Simulation summary

HSE06 gives an ultrathin sheet of MnPtS₄ (P2/m, no. 10) (number of layers: 1) a net magnetic moment μ of 0.5 μ_B/atom.

vdW-DF2 gives a TiVO₄(0 1 0) slab (Cmmm, no. 65) (slab thickness = 13.2 Å) a net magnetic moment μ of 0.2 μ_B/atom.

LDA gives the (010) surface of FeNiB2 (Amm2) (5.6 Å film) a net magnetic moment μ of 0.2 μ_B/atom.

LDA predicts that the (1 0 1) surface of Co₂B (dicobalt boride) (I4/mcm, no. 140) (slab thickness = 4.8 Å) has a net magnetic moment μ of 0.7 μ_B/atom.

HSE06 predicts that monoclinic Cr₅Te₈ has a net magnetic moment μ of 1.1 μ_B/atom. In experiments on CrTe1.6 (alloy, C2/m), the saturation moment per atom is 0.9231 μB (saturation magnetization).

PBE predicts that a MnFePtGa(1 1 0) slab (F-43m, no. 216) (slab thickness = 6.3 Å) has a net magnetic moment μ of 1.5 μ_B/atom.

revPBE gives Fe₂CoPd (P4/mmm, no. 123) a net magnetic moment μ of 1.9 μ_B/atom.

PBE predicts that the (110) surface of ScTaFeCo (P4mm) (6.5 Å film) (remark: doubtful) has a net magnetic moment μ of 0.0 μ_B/atom.

LDA predicts that Pt₂Ni₂Pd (Cm, no. 8) has a net magnetic moment μ of 0.4 μ_B/atom.

vdW-DF-cx gives CrSeTe (P3m1, no. 156) a net magnetic moment μ of 0.8 μ_B/atom.

WC predicts that a thin (10-10)-oriented layer of Pd (palladium) (~9 Å thick, outermost Pd replaced by Ni) has a net magnetic moment μ of 0.5 μ_B/atom.

r2SCAN+rVV10 gives a thin (001)-oriented layer of HfNi₄As₂ (≈8-Å-thick layer with the outermost Ni substituted by Co, indices in the ordered crystal's lattice basis) a net magnetic moment μ of 0.5 μ_B/atom.

LDA predicts that a B20 manganese monosilicide(0 0 1) slab (slab thickness = 4.5 Å) has a net magnetic moment μ of 1.2 μ_B/atom.

RPBE predicts that CdCoF₄ (Cmmm, no. 65) has a net magnetic moment μ of 0.5 μ_B/atom.

PBE predicts that the (110) surface of RuFe (Pm-3m) (10.5 Å film) has a net magnetic moment μ of 1.6 μ_B/atom.

PBEsol gives a Fe₃CoPdNi(0 1 0) slab (Amm2, no. 38) (slab thickness = 5.5 Å) a net magnetic moment μ of 1.9 μ_B/atom.

PBEsol gives TiZr₂NbO₈ (Pmmm, no. 47) a net magnetic moment μ of 0.0 μ_B/atom.

r2SCAN+rVV10 predicts that the (110) surface of Co (Fm-3m) (6.2 Å film) has a net magnetic moment μ of 1.9 μ_B/atom.

PBEsol predicts that a TiCrSb₂(10-10) slab (P-3m1, no. 164) (slab thickness = 7.0 Å) has a net magnetic moment μ of 0.7 μ_B/atom.

PBEsol predicts that the (0 0 1) surface of scheelite-type yttrium chromate(V) (slab thickness = 8.4 Å) has a net magnetic moment μ of 0.2 μ_B/atom.

PBE gives an ultrathin sheet of Fe₂PCl (P4mm, no. 99) (2-layer-thick film) a net magnetic moment μ of 1.1 μ_B/atom.

PBE predicts that a CrMnTe₂(10-10) slab (P-3m1, no. 164) (slab thickness = 7.1 Å) has a net magnetic moment μ of 1.9 μ_B/atom.

PW91 predicts that Ba₂NbRuO₆ (Fm-3m, no. 225) has a net magnetic moment μ of 0.1 μ_B/atom.

vdW-DF2 predicts that the (11-20) surface of Mn2SSe (P3m1) (4.0 Å film) (remark: not the ground state) has a net magnetic moment μ of 2.5 μ_B/atom.

PBE gives the (0001) surface of ilmenite-type MnNiO3 (R-3) (4.6 Å film) (remark: not the ground state; doubtful) a net magnetic moment μ of 0.7 μ_B/atom.

r2SCAN gives a L12 PtNi₃(1 1 1) slab (slab thickness = 6.3 Å) a net magnetic moment μ of 0.8 μ_B/atom.

r2SCAN predicts that CaMnSn (P4/nmm, no. 129) (remark: not the ground state) has a net magnetic moment μ of 1.4 μ_B/atom.

r2SCAN predicts that TaVZr₂C₂N₂ (Pm, no. 6) has a net magnetic moment μ of 0.2 μ_B/atom.

revPBE predicts that VMoCo₄ (C2/m, no. 12) has a net magnetic moment μ of 0.5 μ_B/atom.

PBE predicts that a thin (001)-oriented layer of Cr (chromium metal) (~10 Å thick, outermost Cr replaced by Mn) (remark: doubtful) has a net magnetic moment μ of 0.8 μ_B/atom.

LDA gives the (001) surface of FeCo2Pd2 (C2/m) (10.4 Å film) a net magnetic moment μ of 1.4 μ_B/atom.

LDA gives a thin (110)-oriented layer of FeAl (iron monoaluminide) (thickness ≈ 8 Å) a net magnetic moment μ of 0.7 μ_B/atom.